DFT results

## ordered Mg0.25Cd0.5Hg0.25Se (space group Pmm2), uniaxially strained by +1.5% along [010]
PBE results
longest distance from Hg to its first shell of neighbours: 2.720 Å
mean transverse strain: -0.510 %

## ZnSiBr6, atomically thin sheet
PBEsol results
computed band gap: 2.42 eV

## AlB5N6 (space group Cm)
LDA results
mean electron mass: 0.57 electron masses

## Ga5AlN5P (space group Cm), uniaxially strained by +1% along [010]
r2SCAN+rVV10 results
computed band gap: 0.34 eV

## Heusler ZrCu2Al (space group Fm-3m)
PBEsol results
density of states within about 0.2 eV of the Fermi level: 0.326 states/eV per atom
mean Fermi velocity: 6.974 10⁵ m/s

## rock-salt ZrN (space group Fm-3m)
PET-MAD-S 1.6 (machine-learned potential) results
longitudinal speed of sound in a polycrystal: 7.327 km/s
transverse speed of sound in a polycrystal: 4.289 km/s
elastic Debye temperature: 615.7 K
experimental value: Debye temperature 515 K (calorimetric)

## rocksalt potassium iodide
r²SCAN results
volume: 44.6 Å³ per atom
experimental value: volume 44.09 Å³/atom (diffraction)

## SrMnO3 (space group P63/mmc), no spin
r²SCAN results
remark: doubtful: it includes the strain energy of another functional's geometry
energy relative to the ferromagnetic start: 1494 meV per Mn atom

## CaCu3Os4O12 (space group Im-3)
PBE results
density: 9.177 g/cm³
mean distance to the nearest neighbour: 2.021 Å
lattice constant a: 7.538 Å
mean distance from the Os site to its 6 nearest neighbours: 2.008 Å

## GeSi3C3Sn (space group Cm), -0.5% (100) biaxial strain
LAK results
density of states within about 0.2 eV of the Fermi level: 0.050 states/eV per atom

## Ga2InAs3 (space group Imm2)
PET-MAD-S 1.6 (machine-learned potential) results
energy of formation: -0.41 eV per atom

## Ba2LaAg5S6 (space group C2/m), ε_biax = +2.4% in the (001) plane, all other strains zero
CHGNet 0.3.0 (machine-learned potential) results
energy relative to the unstrained cell: 6.936 meV/atom
mean in-plane stress, positive in tension: 1.791 GPa